DFT results

compound & symmetry & case & method & volume [Å³ per atom] & experiment \\
\hline
LiBaP & P$\bar{6}$m2 & - & PET-MAD-S 1.6 (machine-learned potential) & 25.4 & - \\
PdSiTe & F$\bar{4}$3m & - & r²SCAN-L & 21.6 & - \\
TiNiCu & I4mm & - & DFT-HSE06 & 12.7 & - \\
1T-HfSe2 & P-3m1 & at 1 GPa & r²SCAN+rVV10 & 24.5 & - \\
Al2S2BrI & Pmm2 & - & rVV10 & 24.7 & - \\
Ni$_{5}$SiAs & P4/mmm & +1% uniaxial strain parallel to [001] & HSE03 & 11.5 & - \\
GaB$_{4}$As$_{3}$PSb & P1 & - & SevenNet-l3i5 (machine-learned potential) & 15.6 & - \\
Ba4NiPt & P2/m & - & HISS & 45.5 & - \\
ordered GeS$_{1.5}$Se$_{0.5}$ & Cm & - & DFT (LDA) & 24.7 & - \\
LuScIn$_{2}$N$_{4}$ & Cmmm & - & MACE-MPA-0 (machine-learned potential) & 12.6 & - \\
Ca$_{2}$La$_{4}$Sn$_{2}$CN & I4/mmm & - & SevenNet-l3i5 (machine-learned potential) & 26.9 & - \\
Ge$_{2}$N$_{2}$O & Cmc2$_{1}$ & +2% uniaxial strain parallel to [010] & BLYP & 15.0 & unstrained Ge2N2O (Cmc21): volume 13.68 Å³/atom (diffraction) \\